Computed values

* calcium metagermanate perovskite [Pnma, No. 62]: rigid-ion Morse (force field) volume 10.5 Å³ per atom [measured: volume = 10.32 Å³/atom (diffraction)]
* CaCoB [P4/nmm, No. 129]: PBEsol volume 16.7 Å³ per atom
* Zr3Ti2C4N [Imm2]: PBEsol volume 11.5 Å³ per atom
* HfZrTi$_{2}$As$_{2}$ [I4mm, No. 107]: PET-OMAD-S (machine-learned potential) volume 17.0 Å³ per atom
* Al$_{3}$BAs$_{4}$ [Cm, No. 8]: PET-MAD-S 1.6 (machine-learned potential) volume 20.4 Å³ per atom
* VPt3S3Se5 [Cm]: rVV10 volume 21.1 Å³ per atom
* Mg$_{3}$IrAu$_{2}$ [P4/mmm, No. 123]: PET-OMAD-S (machine-learned potential) volume 16.3 Å³ per atom
* Hg₆SeSTe₄ [Cm]: AM05 volume 32.5 Å³ per atom
* NbCo$_{3}$ [Fmmm, No. 69]: r2SCAN volume 12.1 Å³ per atom
* Pt$_{4}$AgPdGe$_{2}$ [Cm, No. 8]: PBEsol volume 15.2 Å³ per atom
* InGa3S4 [Cm]: MACE-MPA-0+D3(BJ) (machine-learned potential) volume 23.4 Å³ per atom
* Pb$_{3}$SeTe$_{2}$ [P4/nmm, No. 129]: PET-OMAD-S (machine-learned potential) volume 31.9 Å³ per atom
* K$_{2}$Pb$_{2}$AsSb [P3m1, No. 156]: PBEsol volume 34.9 Å³ per atom
* Zr$_{2}$Ga [I4/mcm, No. 140]: r2SCAN+rVV10 volume 20.2 Å³ per atom [measured: volume = 20.39 Å³/atom (diffraction)]
* CaMg$_{2}$CdTe$_{3}$Se [Immm, No. 71]: PBEsol volume 26.4 Å³ per atom
* PtPd$_{3}$Ni$_{4}$ [I4/mmm, No. 139]: SevenNet-l3i5 (machine-learned potential) volume 13.4 Å³ per atom
* SrLaPt$_{2}$P$_{2}$ [P$\bar{3}$m1, No. 164]: r2SCAN volume 21.6 Å³ per atom
* magnesium orthosilicate (Mg$_{2}$SiO$_{4}$) [P$\bar{3}$m1, No. 164]: SevenNet-0+D3(BJ) (machine-learned potential) volume 10.5 Å³ per atom [measured: Mg2SiO4 (Pnma): volume = 10.34 Å³/atom (296 K, diffraction)]
* Ag$_{5}$Cu$_{3}$ [R$\bar{3}$m, No. 166]: PBEsol volume 14.9 Å³ per atom
* Cu$_{3}$Al [P3m1, No. 156]: r2SCAN volume 12.3 Å³ per atom
* Li$_{4}$CuNCl$_{2}$ [Immm, No. 71]: r2SCAN volume 15.6 Å³ per atom
* Bi$_{2}$Se$_{2}$Te [R3m, No. 160]: r2SCAN+D3(BJ) volume 30.8 Å³ per atom [measured: Bi2Se2Te (R-3m): volume = 29.43 Å³/atom (diffraction)]
* ScIn$_{2}$Te$_{4}$ [Imma, No. 74]: PBEsol volume 32.5 Å³ per atom
* Pd4Pt2AlIn [I4/mmm]: PBEsol volume 15.1 Å³ per atom